{"compound": "WZrS2Se2", "space_group": "P3m1", "system": "+1.6% biaxial strain in the (0001) plane, other dimensions held", "method": "rVV10", "remark": "without LO-TO splitting", "top optical phonon [cm-1]": 357}
{"compound": "AgSbO3", "space_group": "C2/m", "method": "DFT-HSE06", "volume [Å³/atom]": 14, "experiment": "AgSbO3 (Fd-3m): volume 13.44 Å³/atom (298 K, diffraction)"}
{"compound": "CaGd2InS", "space_group": "P4/mmm", "method": "BLYP+U", "remark": "not the ground state", "density of states within about 0.2 eV of the Fermi level [states/eV per atom]": 0.454, "spin polarisation near the Fermi level [%]": 20.84, "largest spin moment on one atom [μB]": 6.981}
{"compound": "Ti2GaN", "space_group": "R-3m", "system": "at 20 GPa", "method": "optB86b-vdW", "calculated band gap [eV]": 0.0}
{"compound": "RbBiTe2", "space_group": "R-3m", "method": "DFT-PBEsol", "lowest optical phonon at the zone centre (negative if imaginary) [cm⁻¹]": 55.47}
{"compound": "DyCoSi3", "space_group": "I4mm", "method": "DFT-HSE06", "calculated band gap [eV]": 0.0}
{"compound": "TlMgYCl6", "space_group": "P312", "method": "DFT-r2SCAN", "hole mass (harmonic mean over directions) [m_e]": 0.834}
{"compound": "ordered In0.8Ga0.2P0.6Sb0.4", "space_group": "R3m", "system": "+1.6% biaxial strain in the (11-20) plane", "method": "SOGGA", "volume [Å³/atom]": 28}